{"compound": "chalcanthite (CuSO4·5H2O)", "system": "geometry from r2SCAN plus rVV10 nonlocal correlation", "method": "mTASK", "computed E_gap [eV]": 1.9}
{"compound": "orthorhombic Ca2Ge", "space_group": "Pnma", "method": "r²SCAN-L", "average volume per atom [Å^3/atom]": 27, "measured": "Ca2Ge (P63mc): volume = 31.39 Å³/atom (diffraction)"}
{"compound": "B2 NiAl", "space_group": "Pm-3m", "method": "BLYP", "shear modulus (isotropic average) [GPa]": 57.8, "E (polycrystalline average) [GPa]": 153, "ν (polycrystalline)": 0.323, "C11 [GPa]": 182, "C12 [GPa]": 125, "C13 [GPa]": 125, "measured": "shear modulus = 71.5 GPa (B2, 298 K), Young's modulus = 206 GPa (B2), Poisson's ratio = 0.313 (298 K), C11 = 199 GPa, C12 = 135.4 GPa (single crystal)"}
{"compound": "C15 LaRu2", "space_group": "Fd-3m", "method": "AM05", "magnetic moment per atom [μ_B/atom]": 0.0}